| Compound | Space group | Case | Method | Remark | Result | experiment |
|---|---|---|---|---|---|---|
| Fe₄GaIr₂Si | #115 | - | optB86b-vdW | doubtful: it includes the strain energy of another functional's geometry | enthalpy of formation -0.27 eV atom⁻¹ | - |
| CuAu-type In₀.₅Ga₀.₅As | - | - | SevenNet-l3i5 (machine-learned potential) | - | V/N 26.7 Å³ per atom | - |
| TaV3Co4Si4 | Pm | - | r²SCAN | - | density 7.792 g/cm³; average nearest-neighbor distance 2.328 angstrom; a-axis length 6.004 angstrom; unit-cell parameter b 3.547 angstrom; c-axis lattice parameter 6.824 angstrom; lattice parameter β (conventional cell) 90.34 ° | - |
| Mo₃Se₃Te₅V | #156 | - | DFT-LDA | doubtful: it includes the strain energy of another functional's geometry | enthalpy of formation -0.43 eV atom⁻¹ | - |
| Ag₃Al₆CoNi₂ | #6 | - | r²SCAN | - | density 6.623 g/cm³; average nearest-neighbor distance 2.532 angstrom; a-axis length 6.911 angstrom; unit-cell parameter b 2.915 angstrom; c-axis lattice parameter 8.693 angstrom; lattice parameter β (conventional cell) 108.7 ° | - |
| ordered Cd₂Ge₀.₅Si₀.₅O₄ | #10 | - | evGW0@r²SCAN | - | calculated bandgap energy 2.28 eV | - |
| CoCr₂Se₄ | #12 | biaxially strained by +3% in the (001) plane | OFR2 | - | DOS near E_F (about ±0.2 eV) 0.369 states/eV per atom; spin polarization around the Fermi energy 73.55 %; highest spin magnetic moment among all atomic sites 3.030 μ_B | - |
| Mn₂O₆SnZn | #146 | moments aligned ferromagnetically | RPA@r²SCAN | - | enthalpy of formation -1.87 eV atom⁻¹ | - |
| In₄PdPt₃ | #229 | under uniaxial strain of -0.75% in the [110] direction | r²SCAN+SOC | - | calculated bandgap energy 0.00 eV | - |
| Ag2PbSnO4 | P-6m2 | - | r²SCAN | - | V/N 16.7 Å³ per atom | - |
| fcc Ar | #225 | pressurized to 4.5 GPa | vdW-DF3-opt1 | - | calculated bandgap energy 9.18 eV | Ar (Fm-3m) at ambient pressure: band gap 14.15 eV |
| ordered Cd₀.₇₅Hg₀.₂₅S | #160 | - | MN15 | - | calculated bandgap energy 2.75 eV | - |
| As₄Ga₃In₄P₃ | #160 | pressurized to 6 GPa | HSE | - | a-axis length 4.020 angstrom; c-axis lattice parameter 69.35 angstrom; density 5.446 g/cm³; average nearest-neighbor distance 2.425 angstrom; minimum first-shell coordination distance d_min of As 2.392 angstrom; longest As bond length in the first coordination shell 2.577 angstrom | - |
| CrCs₃O₈ | #121 | - | vdW-DF2 | - | highest spin magnetic moment among all atomic sites 1.113 μ_B | - |
| CaC2-type C₂Y | - | under uniaxial strain of +1% in the [110] direction | r²SCAN | - | V/N 14.0 Å³ per atom | unstrained C2Y (I4/mmm): volume 13.95 Å³/atom (diffraction) |
| As₂SeTe₂ | #166 | - | r²SCAN+rVV10 | - | m_e* 0.10 m_e | - |
| AlNaSe₂ | #140 | - | r²SCAN | - | V/N 23.1 Å³ per atom | AlNaSe2 (C2/c): volume 24.88 Å³/atom (diffraction) |
| Ta4Pd3Au | Pm | -0.5% biaxial strain in the (100) plane | r²SCAN | - | V/N 16.7 Å³ per atom | - |
| CaGdIrPt | #38 | - | GGA-PBEsol | - | V/N 21.6 Å³ per atom | - |
| Ag₃Pt₄Rh | #156 | - | GGA-PBEsol | - | calculated bandgap energy 0.00 eV | - |
| NaInP | P-1 | - | DFT-LDA | - | enthalpy of formation -0.32 eV atom⁻¹ | - |
| CdPb₄S₅ | #139 | under uniaxial strain of +2% in the [100] direction | PET-OMAD-S (machine-learned potential) | - | E_strained − E_unstrained 1.500 meV per atom; σ_uniaxial (tensile > 0) 0.992 GPa | - |
| Ba₂MnSe₄ | #69 | ε = -3% along [100], all other strain components zero | HSE | not the ground state | highest spin magnetic moment among all atomic sites 3.781 μ_B | - |
| CuP₂Zr | #129 | pressurized to 3 GPa | r²SCAN | - | V/N 14.8 Å³ per atom | - |